orthorhombic Fe5Pt6Co in Cmmm, #65 (P = 2.5 GPa) was studied in GGA-PBEsol, where its volume equals 13.2 Å³/atom. Within MACE-MPA-0 (machine-learned potential), tetragonal Ga2Hf6Ge in P4/mmm, #123 is found to have a volume of 21.7 Å³/atom. Within r²SCAN, monoclinic Ni3CoTi4Si4 in Pm, #6 (uniaxial strain ε = -4.5% along [010]) is found to have a volume of 12.7 Å³/atom. Within PET-OMat-S (machine-learned potential), hexagonal Zr3CN2 in P63/mmc, #194 is found to have a volume of 12.5 Å³/atom. B11 AuTi in P4/nmm, #129 (under biaxial strain of -3% in the (110) plane) was studied in r²SCAN, where its volume equals 16.2 Å³/atom. Measurements on unstrained AuTi (Pm-3m) find a volume of 17.23 Å³/atom (diffraction). monoclinic PbRb2Cl4 in C2/m, #12 was studied in r²SCAN, where its volume equals 32.4 Å³/atom. Within r²SCAN, tetragonal AgCaTe2 in P4/mmm, #123 is found to have a volume of 29.1 Å³/atom. hexagonal WC (tungsten carbide) in P63/mmc, #194 was studied in LDA, where its volume equals 10.2 Å³/atom. In experiments on WC (P-6m2), the volume is 10.38 Å³/atom (diffraction). Within GGA-PBEsol, double perovskite OsCuBa2O6 (under biaxial strain of -3% in the (001) plane) is found to have a volume of 13.2 Å³/atom. monoclinic V3WP4 in Pm, #6 was studied in r²SCAN, where its volume equals 13.7 Å³/atom. Within Stillinger-Weber (force field), orthorhombic Cd3SSeTe in Imm2, #44 is found to have a volume of 28.6 Å³/atom. cubic AlCoRuNb in F-43m, #216 was studied in LAK, where its volume equals 14.5 Å³/atom. Within HSE, monoclinic Bi2AuCuTe6 in Cm, #8 (uniaxial strain ε = +1.6% along [001]) is found to have a volume of 33.7 Å³/atom. Within SevenNet-l3i5 (machine-learned potential), CrFe5Ni in R3m is found to have a volume of 11.3 Å³/atom. tetragonal Cr4W4Ta in I4/mmm, #139 (P = 3 GPa) was studied in GGA-PBEsol, where its volume equals 13.8 Å³/atom. Within HSE06+D3, monoclinic Sc2Sb2Se3Te3 in Pm, #6 (P = 1 GPa) is found to have a volume of 27.3 Å³/atom.